With r2SCAN+D3(BJ), we obtain for the (100) facet of indium bismuthide (P4/nmm) (4.9 Å slab) (remark: doubtful) a density of states within about 0.2 eV of the Fermi level of 0.199 states/eV per atom.
Calculations on the (100) facet of Pd6CuAl2 (Fmmm) (6.0 Å slab) with DFT (PBEsol) yield a work function of 4.88 eV.
With SG4, we obtain for Sc4InAl (Amm2) a density of states within about 0.4 eV of the Fermi level of 1.161 states/eV per atom.
Calculations on a neutral Cl vacancy (site 1 of 3) in CsAlCl4 (Pnma) (24-atom cell) with evGW0@r2SCAN yield a theoretical gap between filled and empty levels of 4.436 eV.
Calculations on germanium on the arsenic site (Ge_As) in BaZrAs2O8 (C2/m) (on 1 of 8 sublattice sites) with r2SCAN meta-GGA (remark: doubtful: two programs disagree under PBEsol) yield a substitution energy of 1.21 eV.
With HSE06 hybrid DFT, we obtain for Fe2Pt3Al (Cmmm) a theoretical band gap of 0.00 eV.
Calculations on Zn6GeO8 (Fm-3m) with MACE-MPA-0 (machine-learned potential) yield a bulk modulus of 150 GPa.
Calculations on Pt substituting for Fe in CaFe6Ge6 (P6/mmm) (1 in 18) with MACE-MPA-0 (machine-learned potential) yield a substitution energy of -0.47 eV.
Calculations on GdCuIn (P-62m) with DFT (PBEsol) yield a lattice constant a of 7.376 Å, a lattice constant c of 3.950 Å, a density of 8.984 g/cm³, a mean distance to the nearest neighbour of 2.821 Å and a shortest distance between two atoms of 2.711 Å. Experiment gives it a = 7.463, c = 3.996 Å.
Calculations on YBO2Se (Cmc21) with SevenNet-0 (machine-learned potential) yield a lowest optical phonon at the zone centre (negative if imaginary) of 76.80 cm⁻¹.
Calculations on MoSn5 (I4/mcm) with r2SCAN+D3(BJ) yield a density of states within about 0.4 eV of the Fermi level of 0.218 states/eV per atom.
With WC, we obtain for Hg3Mg6SeS5Te3 (P31m) (remark: doubtful: it includes the strain energy of another functional's geometry) a formation energy of -0.94 eV per atom.
Calculations on Ge13Si (R3) with r2SCAN meta-GGA yield a lattice constant a of 10.58 Å and a lattice constant c of 9.793 Å.
Calculations on V substituting for Nb (site 2 of 2) in Nb2W2S5Te3 (P3m1) (1 in 6) with r2SCAN+D3(BJ) (remark: doubtful) yield a spin polarisation near the Fermi level of -25.66 % and a net spin moment of the cell of 5.357 μB.
Calculations on Cu2InAlS3Se (P1) with HSE06 hybrid DFT yield a volume of 20.8 Å³ per atom.
With PET-OMat-S (machine-learned potential), we obtain for the (11-20) facet of Ga4NP3 (P3m1) (9.2 Å slab) a surface energy of 0.37 J/m².